monoclinic ordered GeTe0.5Se0.5 in Cm, #8 by hybrid DFT (HSE06) → calculated least direct gap 0.92 eV
PbTiO3 in Cmcm by hybrid DFT (HSE06) → calculated least direct gap 2.93 eV
SrCd2As2 in P-3m1 by hybrid DFT (HSE06) → calculated least direct gap 0.93 eV
tetragonal AgGaSnSe4 in I-4, #82 by hybrid DFT (HSE06) → calculated least direct gap 1.85 eV
ThNCl in R-3m by hybrid DFT (HSE06) → calculated least direct gap 3.02 eV, density 6.50 g/cm³, energy above competing phases 18 meV/atom
hexagonal tripotassium arsenide in P63/mmc, #194 by hybrid DFT (HSE06) → calculated least direct gap 0.74 eV
monoclinic Li2Mg2TeO6 in C2/m, #12 by hybrid DFT (HSE06) → calculated least direct gap 5.51 eV
hexagonal BaCeN2 in P63/mmc, #194 by hybrid DFT (HSE06) → calculated least direct gap 1.71 eV
RbKO in Pnma by DFT (r2SCAN) → calculated least direct gap 2.86 eV
perovskite strontium hafnium sulfide in Pnma, #62 by hybrid DFT (HSE06) → calculated least direct gap 1.51 eV
orthorhombic Ba2SrSbN in Cmcm, #63 by hybrid DFT (HSE06) → calculated least direct gap 1.38 eV
monoclinic PbTa2V2O11 in Cm, #8 by DFT (r2SCAN) → calculated least direct gap 3.14 eV; vs experiment: band gap 2.24 eV (powder, UV-vis diffuse reflectance)
trigonal InNbCl6 in P312, #149 by hybrid DFT (HSE06) → calculated least direct gap 1.10 eV
monoclinic KSbP2S6 in P21, #4 by hybrid DFT (HSE06) → calculated least direct gap 3.11 eV, calculated band gap with spin-orbit coupling 3.04 eV; vs experiment: optical gap 2.9 eV (give or take 0.1, at room temperature, by diffuse reflectance, on a powder)
tetragonal KLiZnO2 in I-4m2, #119 by hybrid DFT (HSE06) → calculated least direct gap 4.05 eV
beta-gallium monoselenide in P63/mmc, #194 by hybrid DFT (HSE06) → calculated least direct gap 1.88 eV; vs experiment: smallest direct gap 1.97 eV (powder, diffuse reflectance)